Cd$_7$Se$_2$Te$_5$ (R3m) / HISS / calculated widest gap near the Fermi level: 1.440 eV / calculated gap between filled and empty levels: 1.440 eV; vs measured: Cd7Se2Te5 (alloy, F-43m): band gap 1.39 eV (film, 295 K, band-edge)
In$_2$Al$_2$BAs$_5$ (R3m) / MACE-MPA-0 (machine-learned potential) / bulk modulus: 65 GPa
MnFe$_4$Ge$_3$ (Im-3m) / HSE / density of states within about 0.4 eV of the Fermi level: 0.433 states/eV per atom / spin polarisation near the Fermi level: -40.39 % / largest spin moment on one atom: 3.577 μB
Sc3Cu (Immm), neutral Cu interstitial, 36-atom cell / r²SCAN / density of states within about 0.4 eV of the Fermi level: 1.041 states/eV per atom